Formula & Space group & Case & experiment & Method & Remark & Calculated VBM–CBM gap [eV] \\
\hline
Ba2O6TiZr & Fm-3m & +0.75% uniaxial strain along [111] & unstrained Ba2O6TiZr (alloy, Pm-3m): band gap = 3.3 eV (diffuse reflectance) & HSE06 hybrid DFT & - & 3.84 \\
BrCs2HfI5 & I4mm & - & - & HSE06 hybrid DFT & - & 3.12 \\
H5IrSr2 & I4mm & - & - & evGW@r²SCAN & - & 1.81 \\
Al4CoPt3 & R3 & at 6 GPa & - & r²SCAN+rVV10 & - & 0.00 \\
MgPtSc & Cmcm & -1.5% biaxial strain in the (001) plane & - & HSE06 hybrid DFT & - & 0.00 \\
BaSr4N2S2 & C2/m & - & - & PBEsol0 & - & 2.35 \\
Ga2InP3 & I-4m2 & - & - & r2SCAN meta-GGA & - & 1.61 \\
ordered In0.5Al0.5 & P-1 & on the lattice of InSn & - & HISS+SOC & - & 0.00 \\
As2BiCsZn4 & P4/mmm & +2% uniaxial strain along [001], other dimensions held & - & HSE06 hybrid DFT & doubtful & 0.21 \\
AlN4ScY2 & P2/m & - & - & HSE06 hybrid DFT & - & 1.27 \\
MgZn4S4Se & R3m & on the lattice of CdZn4S4Se & - & HSE06 hybrid DFT & - & 2.81 \\
CuLuO2 & P63/mmc & -0.5% biaxial strain in the (10-10) plane & - & DD-RSH-CAM & - & 4.94 \\
As4Co4S3Se & R3 & - & - & GGA-PBEsol & - & 0.80 \\
CdMg4O6Zn & C2/m & - & - & GGA-PBEsol & - & 2.46 \\
In2S3Sb2Se3 & R3m & +2% biaxial strain in the (0001) plane & - & vdW-DF-cx & - & 0.86 \\
Ba2AgAuO4 & C2/m & - & - & CAM-B3LYP & - & 5.76 \\